DFT results

According to r2SCAN, UO2F2 (R-3m) has an atomic volume of 17 Å³/atom. As measured, it has a volume of 16.03 Å³/atom (diffraction).

At the r2SCAN level, PtCdSn (Pnma) shows an atomic volume of 20 Å³/atom.

At the PBE level, YNi$_2$B$_2$ (I4/mmm) shows an atomic volume of 11 Å³/atom.

According to r2SCAN, LiBF$_4$ (I-4) has an atomic volume of 15 Å³/atom. When LiBF4 (P3121) is measured, the volume is 12.67 Å³/atom (200 K, diffraction).

According to r2SCAN, NaZn$_3$BO$_5$ (P1) has an atomic volume of 11 Å³/atom.

According to PBEsol, PbSn(PO$_4$)$_2$ (R-3) has an atomic volume of 12 Å³/atom.

According to r2SCAN+rVV10, trigonal IrTl2LiCl6 (P-3m1) has an atomic volume of 24 Å³/atom.

According to optB86b-vdW, RuOsO$_2$Br$_4$ (C2/m) has an atomic volume of 21 Å³/atom.

At the r2SCAN level, CrB-type ThCo shows an atomic volume of 20 Å³/atom. Experiment gives it a volume of 21.16 Å³/atom (diffraction).

According to r2SCAN+rVV10, K$_2$Ag$_3$BH$_4$ (P3) has an atomic volume of 19 Å³/atom.

According to r2SCAN+rVV10, LaIn3Te4 (Pm-3m) has an atomic volume of 33 Å³/atom.

According to rev-vdW-DF2, MgBeBr$_4$ (C2/m) has an atomic volume of 26 Å³/atom.

According to r2SCAN, LiLuAl2 (F-43m) has an atomic volume of 18 Å³/atom.

According to r2SCAN, BaNb2V2O10 (R-3m) has an atomic volume of 16 Å³/atom.

According to r2SCAN, LiWN$_2$ (P6$_3$/mmc) has an atomic volume of 10 Å³/atom.

At the r2SCAN level, AgIn$_2$Te$_3$I (Cm) shows an atomic volume of 37 Å³/atom.

At the PBE level, Nb$_5$V$_8$ (R3m) shows an atomic volume of 16 Å³/atom.

According to HSE06, chalcopyrite AgGaSe$_2$ has an atomic volume of 25 Å³/atom. In experiments on it, the volume is 24.42 Å³/atom (diffraction).

At the r2SCAN level, LuNiCd$_5$ (Cmcm) shows an atomic volume of 21 Å³/atom.

At the r2SCAN+U level, FeRhO$_3$ (R-3) shows an atomic volume of 10 Å³/atom.

At the PBE level, ThRuAu (P4/nmm) shows an atomic volume of 21 Å³/atom.

At the r2SCAN level, CoBeB$_3$ (Pmn2$_1$) shows an atomic volume of 8 Å³/atom.

According to r2SCAN, NaIr(HF$_2$)$_2$F$_2$ (C2/m) has an atomic volume of 12 Å³/atom.

At the r2SCAN+rVV10 level, baddeleyite-type TiO2 (P21/c) shows an atomic volume of 10 Å³/atom. In the lab, TiO2 (P21/c) shows a volume of 8.68 Å³/atom (diffraction).

At the r2SCAN+rVV10 level, Pb3SnS4 (Pm) shows an atomic volume of 26 Å³/atom.

According to r2SCAN, Tl3Cu2Se3 (P4mm) has an atomic volume of 25 Å³/atom.

At the r2SCAN level, Sr$_3$Cu$_2$As$_2$F$_2$ (R-3m) shows an atomic volume of 20 Å³/atom.

At the r2SCAN level, Ga$_3$O$_3$(PO$_4$) (R3m) shows an atomic volume of 11 Å³/atom. As measured, it has a volume of 10.98 Å³/atom (293 K, diffraction).

According to rev-vdW-DF2, RbNbOI$_4$ (C2) has an atomic volume of 34 Å³/atom.

According to PBEsol, BaPd$_2$Al$_2$ (I4/mmm) has an atomic volume of 21 Å³/atom.

At the r2SCAN level, NaMoO$_3$ (P6$_3$/mmc) shows an atomic volume of 13 Å³/atom.

According to r2SCAN+rVV10, CsCuZnS$_2$ (I-4m2) has an atomic volume of 22 Å³/atom.